Within LDA, tetragonal CuCd$_2$AlSe$_4$ (I-42m, No. 121) (remark: doubtful: it includes the strain energy of another functional's geometry) is found to have an enthalpy of formation of -0.55 eV per atom.
Within Stillinger-Weber (force field), orthorhombic ordered HgS$_{0.75}$Te$_{0.25}$ (Amm2, No. 38) (on the lattice of Cd4S3Te) is found to have a lowest zone-center optical phonon frequency (negative if imaginary) of 45.52 cm⁻¹.
orthorhombic Hf$_4$CN (Cmmm, No. 65) was studied in HSE06, where its elastic Debye temperature θ$_D$ equals 396.3 K.
Within r2SCAN, monoclinic InGaB$_3$P$_5$ (Cm, No. 8) is found to have a direction-averaged hole mass m$_h$ (harmonic mean) of 0.330 m_0.
tetragonal NbPt$_2$Zn$_3$ (P4/mmm, No. 123) was studied in PET-OMat-S (machine-learned potential), where its elastic stiffness coefficient c$_{44}$ equals 85.00 GPa, its ν (Hill average) equals 0.342, its v$_L$ (polycrystal) equals 4.262 km/s, its transverse sound velocity v$_t$ of the polycrystalline aggregate equals 2.090 km/s and its elastic Debye temperature θ$_D$ equals 281.8 K.
In2Al3P5 (I-4m2) (at 3 GPa) was studied in GFN1-xTB (tight binding) (remark: without LO-TO splitting), where its ω$_{max}$(Γ) equals 407 cm⁻¹.
Within optB86b-vdW, rhombohedral Zr$_3$Te$_4$ (R-3m, No. 166) (remark: doubtful: it includes the strain energy of another functional's geometry) is found to have an enthalpy of formation of -0.70 eV per atom.
BaCu2P2 (I4/mmm) was studied in MACE-MPA-0 (machine-learned potential), where its Hill shear modulus equals 27.81 GPa, its polycrystalline Young's modulus (Hill) equals 71.86 GPa, its elastic stiffness coefficient c$_{11}$ equals 134.5 GPa, its elastic stiffness coefficient c$_{12}$ equals 8.21 GPa, its elastic stiffness coefficient c$_{13}$ equals 44.94 GPa and its elastic stiffness coefficient c$_{33}$ equals 64.76 GPa.
Within optB86b-vdW, trigonal ordered ZrS$_{0.5}$SeTe$_{0.5}$ (P3m1, No. 156) (on the lattice of Ge2SSe2Te) is found to have a computed E$_{gap}$ of 0.00 eV.
Within r2SCAN, tetragonal Hg$_5$Cu (P4/mmm, No. 123) is found to have a mean atomic volume of 22.5 A^3/atom.
Within LAK, cubic Al$_4$As$_3$Bi (P-43m, No. 215) is found to have an enthalpy of formation of -0.35 eV per atom.
orthorhombic TaMoRhPt (Pmmm, No. 47) was studied in WC, where its density of states within about 0.2 eV of the Fermi energy equals 0.543 states/eV per atom and its mean Fermi velocity ⟨v$_F$⟩ equals 5.800 10⁵ m/s.
Within PET-MAD-S 1.6 (machine-learned potential), orthorhombic HfWGa (Imma, No. 74) (remark: without LO-TO splitting) is found to have an ω$_{max}$(Γ) of 307 cm⁻¹.
cubic NaBaHgAs (F-43m, No. 216) was studied in r²SCAN+D3(BJ), where its mean atomic volume equals 28.7 A^3/atom.
Experiment gives unstrained HfO2 (phase not stated) a density of 10.1 g/cm³. Within r2SCAN, HfO2 (Pca21) (-3% biaxial strain in the (001) plane) is found to have an a-axis length of 5.089 Å, a length of lattice vector b of 4.880 Å, a lattice parameter c of 5.161 Å, a ρ of 10.91 g/cm3, an avg. NN distance r$_{NN}$ of 2.035 Å and a shortest bond length from Hf to its first coordination sphere of 2.003 Å.
orthorhombic Ti$_3$Ge (Cmcm, No. 63) was studied in PET-OMat-S (machine-learned potential) (remark: without LO-TO splitting), where its ω$_{max}$(Γ) equals 280 cm⁻¹.
Within PBEsol, monoclinic ordered Ga$_{0.25}$Al$_{0.75}$As$_{0.75}$Sb$_{0.25}$ (Cm, No. 8) is found to have an average electron effective mass of 0.27 m_0.
Within LDA, rhombohedral BaClBr (R-3m, No. 166) is found to have a computed min. direct gap of 4.796 eV.
rhombohedral InSn$_2$Sb (R3m, No. 160) was studied in PBEsol, where its mean atomic volume equals 28.1 A^3/atom.
Ca2ZnSi (Amm2) was studied in HSE06 (remark: doubtful: it includes the strain energy of another functional's geometry), where its enthalpy of formation equals -0.36 eV per atom.
Within PET-OMat-S (machine-learned potential), monoclinic ordered Hf$_{0.75}$Ti$_{0.25}$O$_2$ (C2/m, No. 12) is found to have a lowest zone-center optical phonon frequency (negative if imaginary) of 62.47 cm⁻¹.
Experiment gives CuSbS2 (Pnma) a = 6.018, b = 3.796, c = 14.495 Å (diffraction, on the paper's own axes). Experiment gives unstrained CuSbS2 (chalcostibite, Pnma) a density of 4.95 g/cm³ (natural mineral). Within HSE06, chalcostibite copper antimony disulfide (-0.8% biaxial strain in the (001) plane) is found to have an a-axis length of 6.019 Å, a length of lattice vector b of 3.776 Å, a lattice parameter c of 14.67 Å, a ρ of 4.967 g/cm3, an avg. NN distance r$_{NN}$ of 2.344 Å and a shortest bond length from Cu to its first coordination sphere of 2.311 Å.
Within r2SCAN, 2H-germanium (+3% uniaxial strain along [1-100]) is found to have a strain-induced change in total energy of 7.552 meV per atom and a uniaxial tensile stress (negative in compression) of 3.854 GPa.
cubic TiAgZnAl (F-43m, No. 216) was studied in r2SCAN, where its ρ equals 6.556 g/cm3, its avg. NN distance r$_{NN}$ equals 2.733 Å, its a-axis length equals 6.311 Å and its mean Ag-site bond distance (CN = 8) equals 2.733 Å.